Calculated properties

According to HSE06, Sr4Ni3PdSe8 in C2/m has a calculated electronic band gap of 1.04 eV.

At the HSE06 level, the (11-20) surface of In3AlP4 in R-3m (3.8 Å film) shows a calculated electronic band gap of 0.51 eV. As measured, In3AlP4 (alloy, P63mc) has a band gap of 2.05 eV (nanostructure, 300 K, cathodoluminescence).

According to HSE06, hexagonal Co2Sn3 (0001) in P63/mmc (d_slab = 6.3 Å) has a calculated electronic band gap of 0.00 eV.

At the PBEsol level, hexagonal HfMn2 (10-10) in P63/mmc (d_slab = 8.4 Å) shows a calculated electronic band gap of 0.00 eV.

At the HSE06 level, trigonal SrZn2P2 (11-20) in P-3m1 (d_slab = 4.0 Å) shows a calculated electronic band gap of 2.19 eV. In the lab, bulk SrZn2P2 (P-3m1) shows a band gap of 1.7 eV (powder, diffuse reflectance).

According to HSE12s, the (110) surface of Rb2MgCdF6 in Fm-3m (9.0 Å film) has a calculated electronic band gap of 5.38 eV.

At the HSE06@PBE level, the (11-20) surface of Na4HgP2 in R-3m (5.0 Å film) shows a calculated electronic band gap of 1.34 eV.

At the PBEsol level, tetragonal NaBeP (100) in P4/nmm (d_slab = 7.5 Å) shows a calculated electronic band gap of 1.19 eV.